With revPBE+D3, we obtain for zinc-blende HgSe [F-43m, No. 216] a formation energy of -0.12 eV atom⁻¹. Measurements on it find a formation enthalpy of -59.5 kJ/mol (298 K).
With revPBE+D3, we obtain for L21 InTiPd2 a net magnetization of 0.00 Bohr magnetons per atom.
With BEEF-vdW, we obtain for Bi2PbS4 [Pnma, No. 62] (remark: it relaxed far from the starting structure) a cell parameter a of 12.462 Å, a b-axis length of 4.096 Å and a unit cell dimension c of 14.992 Å. In the lab, Bi2PbS4 (Pnma) shows a = 11.79, b = 14.59, c = 4.1 Å (orthorhombic galenobismutite, Pnam, Pnam setting, X-ray diffraction, on the paper's own axes).
With r²SCANh, we obtain for Mn3Si [Fm-3m, No. 225] a spin magnetic moment of Mn of 4.00 Bohr magnetons. When it is measured, the ordered moment is 0.2 μB (Heusler type, for Mn, Mn II site, approximate).